Simulation summary

Within DFT-PBEsol, Ba2SiVS6 [P-3m1] is found to have a net magnetization of 0.10 μB/atom.
Within DFT-PBE, D03-ordered triiron aluminide is found to have a net magnetization of 1.49 μB/atom. In the lab, it shows a saturation moment per atom of 1.3 μB.
SrNiMn3O8 [R-3m] was studied in PBE+U, where its net magnetization equals 0.85 μB/atom.
SrBi2Ni2O7 [C2] was studied in DFT-r2SCAN, where its net magnetization equals 0.00 μB/atom.
Fe3Ni5Zn2 [P4/mmm] (+1.5% biaxial strain in the (001) plane) was studied in DFT-PBEsol, where its net magnetization equals 1.03 μB/atom.
Within DFT-r2SCAN, FeCoAs2O8 [C2] is found to have a net magnetization of 0.00 μB/atom.
Within DFT-PBE, ZnMnS2 [P3m1] is found to have a net magnetization of 1.25 μB/atom.
Rb2NiO2 [I4/mmm] was studied in DFT-PBE, where its net magnetization equals 0.40 μB/atom.
LaCo2As2 [I4/mmm] was studied in DFT-PBEsol, where its net magnetization equals 0.33 μB/atom. Measurements on it find a saturation moment per atom of 0.2 μB (single crystal, 2 K, magnetization against field).
Within DFT-PBE, Nb2Co3Ge [P63/mmc] is found to have a net magnetization of 0.00 μB/atom.
Within r2SCAN+rVV10, CrBN2 [P-6m2] is found to have a net magnetization of 0.52 μB/atom.
Within DFT-r2SCAN, NiFe [R-3m] is found to have a net magnetization of 1.73 μB/atom. Measurements on Fe0.5Ni0.5 (alloy, Fm-3m) find a saturation moment per atom of 1.65 μB (magnetisation).